Co5NiAl2 in I4/mmm by DFT-PBEsol → Poisson's ratio (Voigt–Reuss–Hill average) 0.365, polycrystalline longitudinal sound velocity 6.100 km/s, aggregate shear-wave velocity VS 2.813 km/s, Debye characteristic temperature from elastic data 424.5 K
NaIr2 in Fd-3m, No. 227 by DFT-HSE06 → Poisson's ratio (Voigt–Reuss–Hill average) 0.349
TiAg2Zn in I4/mmm, No. 139 by DFT-PBEsol → Poisson's ratio (Voigt–Reuss–Hill average) 0.383
TiRuIrPt in Pmmm, No. 47 by DFT-PBEsol → Poisson's ratio (Voigt–Reuss–Hill average) 0.255, polycrystalline longitudinal sound velocity 5.768 km/s, aggregate shear-wave velocity VS 3.307 km/s, Debye characteristic temperature from elastic data 452.3 K
TaMoIr2 in Pmmm by DFT-PBEsol → Poisson's ratio (Voigt–Reuss–Hill average) 0.289, polycrystalline longitudinal sound velocity 5.379 km/s, aggregate shear-wave velocity VS 2.932 km/s, Debye characteristic temperature from elastic data 394.3 K
vacancy-ordered double perovskite Cs2TeBr6 in Fm-3m, No. 225 by DFT-PBEsol → Poisson's ratio (Voigt–Reuss–Hill average) 0.265, polycrystalline longitudinal sound velocity 2.114 km/s, aggregate shear-wave velocity VS 1.196 km/s, Debye characteristic temperature from elastic data 120.2 K
MgPd2Cu in Fm-3m by DFT-HSE06 → Poisson's ratio (Voigt–Reuss–Hill average) 0.298, polycrystalline longitudinal sound velocity 4.809 km/s, aggregate shear-wave velocity VS 2.577 km/s, Debye characteristic temperature from elastic data 351.8 K
Ba4Cu in Pm-3m, No. 221 by DFT-HSE06 → Poisson's ratio (Voigt–Reuss–Hill average) 0.243, polycrystalline longitudinal sound velocity 2.439 km/s, aggregate shear-wave velocity VS 1.422 km/s, Debye characteristic temperature from elastic data 121.7 K
CsK2Bi in Fm-3m, No. 225 by DFT-PBEsol → Poisson's ratio (Voigt–Reuss–Hill average) 0.228, polycrystalline longitudinal sound velocity 2.355 km/s, aggregate shear-wave velocity VS 1.398 km/s, Debye characteristic temperature from elastic data 133.4 K
Cu2Si in Immm, No. 71 by DFT-PBEsol → Poisson's ratio (Voigt–Reuss–Hill average) 0.349, polycrystalline longitudinal sound velocity 5.545 km/s, aggregate shear-wave velocity VS 2.668 km/s, Debye characteristic temperature from elastic data 391.6 K
Y6Al2CrN3 in C2/m, No. 12 by DFT-PBEsol (remark: not the ground state) → Poisson's ratio (Voigt–Reuss–Hill average) 0.253, polycrystalline longitudinal sound velocity 5.501 km/s, aggregate shear-wave velocity VS 3.163 km/s, Debye characteristic temperature from elastic data 389.1 K
Ba2ZrPdO6 in Fm-3m by DFT-r2SCAN → Poisson's ratio (Voigt–Reuss–Hill average) 0.253, polycrystalline longitudinal sound velocity 6.561 km/s, aggregate shear-wave velocity VS 3.774 km/s, Debye characteristic temperature from elastic data 520.8 K
cubic GaN by DFT-r2SCAN → Poisson's ratio (Voigt–Reuss–Hill average) 0.259, empirically estimated Vickers hardness 16.88 GPa, polycrystalline longitudinal sound velocity 7.524 km/s, aggregate shear-wave velocity VS 4.288 km/s, Debye characteristic temperature from elastic data 629.8 K [experiment: Knoop hardness 1830 kgf/mm² (zincblende); GaN (P63mc): transverse speed of sound 4.444 km/s (single crystal, average of measured single-crystal elastic constants); GaN (wurtzite, P63mc): Poisson's ratio 0.23, longitudinal speed of sound 8 km/s, Debye temperature 600 K]
MgTaPt2 in Pmm2 by DFT-PBEsol → Poisson's ratio (Voigt–Reuss–Hill average) 0.342, polycrystalline longitudinal sound velocity 4.338 km/s, aggregate shear-wave velocity VS 2.128 km/s, Debye characteristic temperature from elastic data 283.1 K
Ca4Ru in Pm-3m, No. 221 by DFT-PBEsol → Poisson's ratio (Voigt–Reuss–Hill average) 0.281, polycrystalline longitudinal sound velocity 4.322 km/s, aggregate shear-wave velocity VS 2.385 km/s, Debye characteristic temperature from elastic data 246.3 K
InPd in Pm-3m, No. 221 by PET-OMAD-S (machine-learned potential) → Poisson's ratio (Voigt–Reuss–Hill average) 0.371, polycrystalline longitudinal sound velocity 4.029 km/s, aggregate shear-wave velocity VS 1.825 km/s, Debye characteristic temperature from elastic data 237.6 K
Y4O in Pm-3m, No. 221 by MACE-MPA-0 (machine-learned potential) → Poisson's ratio (Voigt–Reuss–Hill average) 0.229
Fe2Co4NiPtB4 in Amm2, No. 38 by DFT-PBEsol → Poisson's ratio (Voigt–Reuss–Hill average) 0.340, polycrystalline longitudinal sound velocity 6.333 km/s, aggregate shear-wave velocity VS 3.116 km/s, Debye characteristic temperature from elastic data 500.7 K
MgScZr2 in Pmm2, No. 25 by DFT-PBEsol → Poisson's ratio (Voigt–Reuss–Hill average) 0.282, polycrystalline longitudinal sound velocity 4.876 km/s, aggregate shear-wave velocity VS 2.688 km/s, Debye characteristic temperature from elastic data 316.3 K
rock-salt ScS in Fm-3m by PET-OMAD-S (machine-learned potential) → Poisson's ratio (Voigt–Reuss–Hill average) 0.266, polycrystalline longitudinal sound velocity 6.976 km/s, aggregate shear-wave velocity VS 3.941 km/s, Debye characteristic temperature from elastic data 507.3 K
AgZrZnSn in Pmmm by DFT-PBEsol → Poisson's ratio (Voigt–Reuss–Hill average) 0.284, polycrystalline longitudinal sound velocity 4.628 km/s, aggregate shear-wave velocity VS 2.543 km/s, Debye characteristic temperature from elastic data 318.8 K
NaRa2O6Cl in Fm-3m, No. 225 by DFT-HSE06 → Poisson's ratio (Voigt–Reuss–Hill average) 0.283, polycrystalline longitudinal sound velocity 4.491 km/s, aggregate shear-wave velocity VS 2.471 km/s, Debye characteristic temperature from elastic data 341.6 K
Cs2SrMgBr6 in Fm-3m, No. 225 by DFT-PBEsol → Poisson's ratio (Voigt–Reuss–Hill average) 0.294, polycrystalline longitudinal sound velocity 3.060 km/s, aggregate shear-wave velocity VS 1.652 km/s, Debye characteristic temperature from elastic data 167.8 K
TiAuAl in F-43m by DFT (LDA) → Poisson's ratio (Voigt–Reuss–Hill average) 0.308, polycrystalline longitudinal sound velocity 5.147 km/s, aggregate shear-wave velocity VS 2.710 km/s, Debye characteristic temperature from elastic data 344.7 K
Mo3Cu in Pm-3n by DFT-HSE06 → Poisson's ratio (Voigt–Reuss–Hill average) 0.408, polycrystalline longitudinal sound velocity 5.626 km/s, aggregate shear-wave velocity VS 2.217 km/s, Debye characteristic temperature from elastic data 307.1 K
RbKNaSb in F-43m, No. 216 by DFT (LDA) → Poisson's ratio (Voigt–Reuss–Hill average) 0.280, polycrystalline longitudinal sound velocity 3.102 km/s, aggregate shear-wave velocity VS 1.715 km/s, Debye characteristic temperature from elastic data 180.1 K
Pd7Cd in Fm-3m by DFT-PBEsol → Poisson's ratio (Voigt–Reuss–Hill average) 0.370, polycrystalline longitudinal sound velocity 4.647 km/s, aggregate shear-wave velocity VS 2.108 km/s, Debye characteristic temperature from elastic data 287.1 K
Sr2PtP in Amm2, No. 38 by DFT-PBEsol → Poisson's ratio (Voigt–Reuss–Hill average) 0.293, polycrystalline longitudinal sound velocity 3.691 km/s, aggregate shear-wave velocity VS 1.996 km/s, Debye characteristic temperature from elastic data 225.0 K
Cu3BiSe4 in P-43m, No. 215 by DFT-PBEsol → Poisson's ratio (Voigt–Reuss–Hill average) 0.398, polycrystalline longitudinal sound velocity 3.649 km/s, aggregate shear-wave velocity VS 1.500 km/s, Debye characteristic temperature from elastic data 178.1 K
Ti6GaSb in Pm-3 by DFT-PBEsol → Poisson's ratio (Voigt–Reuss–Hill average) 0.320, polycrystalline longitudinal sound velocity 5.694 km/s, aggregate shear-wave velocity VS 2.927 km/s, Debye characteristic temperature from elastic data 383.9 K
Y2PdSn in Amm2 by DFT-PBEsol → Poisson's ratio (Voigt–Reuss–Hill average) 0.328, polycrystalline longitudinal sound velocity 4.178 km/s, aggregate shear-wave velocity VS 2.113 km/s, Debye characteristic temperature from elastic data 243.7 K
IrRh7 in Fm-3m by DFT-PBEsol → Poisson's ratio (Voigt–Reuss–Hill average) 0.249, polycrystalline longitudinal sound velocity 6.311 km/s, aggregate shear-wave velocity VS 3.649 km/s, Debye characteristic temperature from elastic data 505.6 K